According to mBJ, Zn4SbPN6 (Cm) has a directionally averaged hole effective mass (harmonic mean) of 1.052 mₑ.
According to DFT-PBEsol, A15 Mo₃Pt has an average volume per atom of 15.2 Å^3/atom. When it is measured, the volume is 15.50 Å³/atom (diffraction).
At the TASK level, monoclinic SrSnTe₂ (Cm, No. 8) shows a theoretical Eg^dir of 1.336 eV.
According to DFT-PBEsol, KGeP (R3m) has an average volume per atom of 24.7 Å^3/atom.